First-principles data

Compound & Space group & System & experiment & Functional & Remark & Result \\
\hline
InBiS2 & R3m & - & - & HSE06 & - & electron band mass 0.38 m₀ \\
WNbCu3Al3 & P4mm & - & - & PBEsol & - & cell volume per atom 14.1 Å3/atom \\
RbK4CuO2S & P4/mmm & - & - & r2SCAN & - & formation enthalpy -1.21 eV atom⁻¹ \\
CdS & R3m & - & CdS (P63mc): thermal conductivity 20 W/(m K) (300 K, approximate); CdS (greenockite, P63mc): thermal conductivity 14 W/(m K) (in the basal plane) & PET-OMat-S+D3(BJ) (machine-learned potential) & - & isotropic average of the lattice thermal conductivity tensor at 300 K 10.13 W/(m·K); 300 K lattice thermal conductivity (LTC) transverse to the c axis 10.39 W/(m·K); average lattice thermal conductivity of the isotopically pure crystal at 300 K 10.60 W/(m·K) \\
Sc2Ni4BCSi2 & Amm2 & - & - & PBEsol & - & K0 193 GPa \\
Ga4C2SSe & I-4 & - & - & r2SCAN & - & electron band mass 0.30 m₀ \\
CaAu4Sb2 & R-3m & - & - & HSE06 & - & lowest zone-center optical phonon frequency (negative if imaginary) -42.93 cm-1 \\
PdAuZn & I4mm & - & - & HSE12s & doubtful: it relaxed to a cell whose proportions differ from the given one's by over 8% & K0 136 GPa \\
RbCd2BO3Cl2 & R32 & - & - & r2SCAN+D3(BJ) & - & formation enthalpy -1.87 eV atom⁻¹ \\
ordered CdS0.8Se0.2 & R3m & - & - & r2SCAN+rVV10 & doubtful: it includes the strain energy of another functional's geometry & formation enthalpy -0.79 eV atom⁻¹ \\
In3AsSb2 & Imm2 & - & - & PET-MAD-S 1.6 (machine-learned potential) & - & isotropic average of the lattice thermal conductivity tensor at 300 K 11.20 W/(m·K); average lattice thermal conductivity of the isotopically pure crystal at 300 K 11.23 W/(m·K) \\
Ga7P3As2Sb2 & R3m & +2.4% shear strain between [11-20] and [0001] & - & HISS & - & theoretical minimum direct band gap 0.682 eV; energy difference ΔE with respect to the unstrained lattice 1.889 meV atom⁻¹; shear stress τ 1.094 GPa \\
CTe2 & Pa-3 & - & - & rev-vdW-DF2 & doubtful: the result may have an error that comes from the set-up or the analysis & lowest zone-center optical phonon frequency (negative if imaginary) -129.7 cm-1 \\
beta-Si3N4 & P63/m & +2% uniaxial strain along [0001] & unstrained Si3N4 (P63/m): highest zone-centre phonon 1047 cm⁻¹ (Raman) & PBEsol & without LO-TO splitting & highest optical phonon frequency at Γ 1023 cm-1 \\
RhPdZnAl & P4mm & at 6 GPa & - & HSE06 & without LO-TO splitting & highest optical phonon frequency at Γ 352 cm-1 \\
WRh4Al3 & P4/mmm & - & - & HSE12+SOC & - & cell volume per atom 13.3 Å3/atom \\
Mo2Ru2CoIrSi6 & Fmm2 & - & - & PET-OMat-S (machine-learned potential) & - & cell volume per atom 15.3 Å3/atom \\
ErVO4 & I4_1/a & - & - & PBEsol+SOC & - & net spin moment 0.48 Bohr magnetons per atom \\
HfSSe & P-3m1 & - & - & HSE06+D3(BJ) & without LO-TO splitting & highest optical phonon frequency at Γ 336 cm-1 \\
beta-HgS & F-43m & +3% biaxial strain in the (001) plane & unstrained HgS (F-43m): volume 25.05 Å³/atom (diffraction) & WC & - & cell volume per atom 25.2 Å3/atom \\
LaYBi2O4Se2 & Amm2 & - & - & r2SCAN & - & cell volume per atom 18.8 Å3/atom \\
Mg2ScZrAu2Cu2 & P-4m2 & - & - & r2SCAN & - & volumetric mass density 8.442 g/cm^3; average distance from each atom to its closest neighbor 2.815 Å; unit-cell edge length a 4.635 Å; unit-cell parameter c 6.464 Å; average distance from the Cu site to its 8 nearest neighbors 2.825 Å \\
Sc2Te2O6ClF & Pm & - & - & r2SCAN & doubtful: two programs disagree under PBEsol & formation enthalpy -2.32 eV atom⁻¹ \\
Ti2Ru3Al & P4/mmm & +2.4% biaxial strain in the (001) plane & - & HSE06 & - & lowest zone-center optical phonon frequency (negative if imaginary) 112.9 cm-1 \\